With r2SCAN, we obtain for La2RhGe (Amm2, orthorhombic) an electronic density of states near the Fermi level (within about 0.2 eV) of 0.814 states/eV per atom, a mean Fermi speed of 3.019 10⁵ m/s, an isotropically averaged Drude plasma energy of 3.187 eV and a bulk resistivity × MFP, directional mean of 16.27 10⁻¹⁶ Ω m².
Calculations on Ba4Hf3O10 (I4/mmm) (at 8 GPa) with OFR2 yield an atomic volume of 14.4 Å³/atom.
Experimentally, BaPdSb2 (Cmcm) has a = 4.877, b = 18.583, c = 4.889 Å (X-ray diffraction, on the paper's own axes). Calculations on BaPdSb2 (Cmcm, orthorhombic) with PBEsol yield a unit-cell edge length a of 4.861 Å, a unit cell dimension b of 18.45 Å, a lattice parameter c of 4.889 Å, a theoretical density of 7.381 g cm⁻³ and a mean NN distance of 2.891 Å.
Calculations on Zn2Hg4Se5Te (P3m1, trigonal) (+1% (10-10) biaxial strain) with r2SCAN yield an atomic volume of 28.4 Å³/atom.
With vdW-DF2, we obtain for Na3Sr3AsSb2 (P-62m, hexagonal) (at p = 4.5 GPa) an atomic volume of 28.5 Å³/atom.
Calculations on Ba2AuCuAs2 (Amm2, orthorhombic) with r2SCAN yield an atomic volume of 26.5 Å³/atom.
In experiments on unstrained SrCl2 (Fm-3m), the volume is 28.23 Å³/atom (diffraction). With r2SCAN, we obtain for cubic strontium chloride (-2.4% (111) biaxial strain) an atomic volume of 28.0 Å³/atom.
Calculations on In4Ni4BiSb3 (P-43m, cubic) with AM05 yield a formation energy from the elements of -0.15 eV atom⁻¹.
With PBEsol, we obtain for Ca2Ag3 (Immm) (remark: without LO-TO splitting) a highest-frequency Γ mode without LO–TO splitting of 198 cm⁻¹.
With MACE-MPA-0 (machine-learned potential), we obtain for BaInAlGe2 (P3m1) a single-crystal elastic constant C44 of 13.95 GPa, an isotropic Poisson ratio (VRH) of 0.325, a polycrystalline P-wave velocity of 3.572 km s⁻¹, a vt (polycrystal) of 1.818 km s⁻¹ and an elastic-constant Debye temperature TD of 201.0 K.
Calculations on La6Al2O (Fm-3m, cubic) with r2SCAN (remark: without LO-TO splitting) yield a highest-frequency Γ mode without LO–TO splitting of 272 cm⁻¹.
Calculations on YHBr2 (P6_3/mmc, hexagonal) with MN15-L yield a calculated bandgap of 4.34 eV.
With PBEsol, we obtain for Lu5TlWO12 (P1, triclinic) (remark: without LO-TO splitting) a highest-frequency Γ mode without LO–TO splitting of 802 cm⁻¹.
Calculations on diniobium carbide (Nb2C) (P-3m1, trigonal) with PBEsol yield an atomic volume of 13.8 Å³/atom.
With r2SCAN, we obtain for CdZnGeSe4 (I-4) (+2.4% uniaxial strain along [100], other dimensions held) (remark: doubtful) a static dielectric constant ε0 of 10.4.
With r2SCAN, we obtain for Lu4S (R-3m, rhombohedral) (lattice fixed to that of Sc4S) a softest optical mode frequency at q = 0 (negative if unstable) of 36.47 cm⁻¹.
Calculations on Zr5MoN6 (P-6m2, hexagonal) with r2SCAN yield a unit-cell edge length a of 3.131 Å, a lattice parameter c of 16.51 Å, a theoretical density of 7.536 g cm⁻³ and a mean NN distance of 2.253 Å.
With PBEsol, we obtain for Al2PSb (P3m1, trigonal) (uniaxial strain ε = +1.5% along [11-20]) an atomic volume of 24.8 Å³/atom.
Calculations on SrNiTeO6 (P312, trigonal) (+2.4% (0001) biaxial strain) with PBEsol yield a calculated bandgap of 1.04 eV.
With r2SCAN+D3(BJ), we obtain for Ga4TeS3 (P3m1) (-0.75% biaxial strain in the (0001) plane) a unit-cell edge length a of 3.683 Å, a theoretical density of 4.458 g cm⁻³, a mean NN distance of 2.391 Å, a smallest first-neighbour distance of gallium of 2.355 Å, a longest Ga–X distance (X = first-shell neighbor) of 2.563 Å and a perpendicular strain ε⊥ along the (0001) normal of 0.406 %.
Calculations on Au (R-3m) with HISS+SOC (remark: doubtful: it includes the strain energy of another functional's geometry) yield an energy relative to fcc of 21.24 meV/atom.
In the lab, unstrained SiO2 (P3221) shows a volume of 12.55 Å³/atom (diffraction). Calculations on silica (SiO2) (P6_322, hexagonal) (uniaxial strain ε = +2.4% along [0001]) with r2SCAN yield an atomic volume of 15.8 Å³/atom.
With AM05, we obtain for ZrCo2P2 (P-3m1, trigonal) an electronic density of states near the Fermi level (within about 0.2 eV) of 0.828 states/eV per atom.
With SevenNet-l3i5 (machine-learned potential), we obtain for NiCu2Al (P4/mmm, tetragonal) (remark: without LO-TO splitting) a highest-frequency Γ mode without LO–TO splitting of 310 cm⁻¹.
With MS2, we obtain for BaSr2Sb2 (P-3m1, trigonal) (remark: doubtful: it includes the strain energy of another functional's geometry) a formation energy from the elements of -1.06 eV atom⁻¹.
With LDA (VWN), we obtain for Pt2Mo-type VNi2 (Immm) an electronic density of states near the Fermi level (within about 0.2 eV) of 0.864 states/eV per atom and a mean Fermi speed of 3.486 10⁵ m/s.
With HSE06, we obtain for SrCa5Ga4As8 (C2, monoclinic) an atomic volume of 24.9 Å³/atom.
Calculations on Cd2Pb2ZnSe5 (R3m, rhombohedral) with r2SCAN yield an electron band mass of 0.61 m0.
With HSE06, we obtain for SrMgCu2Ga2 (P-3m1, trigonal) a calculated bandgap of 0.00 eV.
Calculations on CrB-type vanadium monoboride (Cmcm, orthorhombic) (-1.2% (100) biaxial strain) with optB88-vdW (remark: without LO-TO splitting) yield a highest-frequency Γ mode without LO–TO splitting of 778 cm⁻¹.
Calculations on MgZnSe2 (R-3m, rhombohedral) with r2SCAN yield a unit-cell edge length a of 3.819 Å, a lattice parameter c of 18.69 Å, a theoretical density of 5.226 g cm⁻³ and a mean NN distance of 2.684 Å.
Calculations on Y2ScRh3Ni6 (C2/m) with r2SCAN yield a magnetization M of 0.29 μB/atom.